formula	symmetry	system	theory	volume [Å³ per atom]	measured
Ti2TaCu3	P3m1	at 5 GPa	DFT-PBEsol	14.0	-
N5Nb2Ti2Zr	R3m, #160	-1.2% [0001] uniaxial strain	PET-MAD-S 1.6 (machine-learned potential)	10.6	-
BC8 Sn	-	-	DFT-PBE	33.0	Sn (I41/amd): volume 27.05 Å³/atom (diffraction)
Fe3Co2Cu7	P-4m2	at 16 GPa	DFT-PBEsol	10.5	-
polar orthorhombic O2Zr	-	-	DFT (LDA)	11.0	volume 11.28 Å³/atom (diffraction)
Pb6S5Se	Amm2, #38	pressure: 1 GPa	DFT-PBEsol	24.9	-
AlF3	Pm-3m	+1.5% uniaxial strain along [001]	SCAN	11.7	unstrained AlF3 (R-3c): volume 10.90 Å³/atom (diffraction)
NaLi5P2	P3m1	+1% biaxial strain in the (0001) plane	PET-OMAD-S (machine-learned potential)	16.1	-
InGa3Al2N6	P3m1	+1.5% biaxial strain in the (0001) plane	DFT-PBE	12.3	-
C2K2Pd	P-3m1, #164	under biaxial strain of -1.5% in the (10-10) plane	DFT-r2SCAN	23.4	-
thortveitite-type As2Mg2O7	C2/m, #12	-	DFT-PBE	12.3	volume 11.77 Å³/atom (diffraction)
AlO6RuSb2	C2/m, #12	pressure: 3 GPa	DFT-PBEsol	11.4	-